Calculated properties

Calculations on ThCu2K2S4 [C2/m] with hybrid DFT (HSE06) yield a net moment of 0.0 μB/atom.
With r2SCAN+rVV10, we obtain for the (101) surface of Ac2O3 [P21/m] an ionization energy of 4.9 eV.
With r2SCAN+rVV10, we obtain for Bi2CaO4 [I4/mmm] a volume of 17 Å³/atom.
With DFT (r2SCAN), we obtain for InBaI3 [Pnma] a calculated band gap of 2.3 eV.
With DFT (r2SCAN), we obtain for AlCa2AsO6 [P21/c] an energy of formation of -2.7 eV/atom.
With DFT (r2SCAN), we obtain for SnAcGe(131) surface [Cmcm] a work function of 3.2 eV.
With DFT (r2SCAN), we obtain for Ti3Cr2Ge3 [P63/mcm] an energy of formation of -0.5 eV/atom.
With DFT (r2SCAN), we obtain for CsScAu2Sb2 [P63/mmc] a calculated band gap of 0.0 eV.
Calculations on a Ga substitutional on Ge in pyrite-type GeO2 with the study of a defect (r2SCAN, against HSE06's band edges, with one trapped carrier's self-interaction removed) yield a defect's formation energy in mid-gap, under the growth that favours it of 2.01 eV.
Calculations on InAg5La [Pnma] with DFT (r2SCAN) yield a volume of 21 Å³/atom.
Calculations on a neutral Cl-site vacancy in Zr6CrCl12 [R-3] with r2SCAN+rVV10 yield a change of the net moment by a vacancy of 1 μB.
With DFT (PBEsol), we obtain for Co3CrTi2Sb3 [Imm2] a calculated band gap of 0.0 eV.
With DFT (r2SCAN), we obtain for ScAgLu22Ba12O48 [P1] a density of 8.50 g/cm³.
Calculations on AlOsTaGe [P4/nmm] with DFT (r2SCAN) yield an energy of formation of -0.3 eV/atom.
Calculations on Ca8Mo7O32As [P-4] with r2SCAN+U (remark: the magnetic order is undecided) yield a net moment of 0.0 μB/atom.
As measured, V5S8 (C2/m) has an ordered moment of 1.5 μB (for V, neutron diffraction). Calculations on V5S8 [C2/m] with DFT (r2SCAN) yield a largest atomic moment of 1.77 μB, a magnetisation of 0.00 T and a lead of parallel spins over the best other order of -3 meV per magnetic atom.
Calculations on InNi2Zr2Sb [P-4m2] with DFT (LDA) yield a volume of 18 Å³/atom.
Calculations on RbAu(OH)4 [C2/m] with r2SCAN+rVV10 yield a volume of 11 Å³/atom.
Calculations on Zr7Hf8SbO32 [Cmm2] with DFT (r2SCAN) yield a volume of 11 Å³/atom.
Calculations on MgZnBe2O4 [Pc] with DFT (r2SCAN) yield an energy of formation of -2.6 eV/atom.
With BEEF-vdW, we obtain for Mg3La2Li9As7 [P-6] (compare: mixture) a formation energy in BEEF-vdW of -0.862 eV per atom, a spread of the formation energy over BEEF-vdW's ensemble of 0.147 eV per atom, a spread of the energy above the mixture of its competing phases of 11 meV per atom and a share of the ensemble in which it lies below the mixture of its competing phases of 0.00 %.
With r2SCAN+rVV10, we obtain for BiAu3Pt2Pd4 [I4/mmm] a bulk modulus of 181 GPa.
Calculations on AlPt5Sc2 [Pbam] with DFT (r2SCAN) yield a net moment of 0.0 μB/atom.
Calculations on NaSbO4H2 [C2/c] with r2SCAN+rVV10 yield a shear modulus of 27 GPa and a Young's modulus of 70 GPa.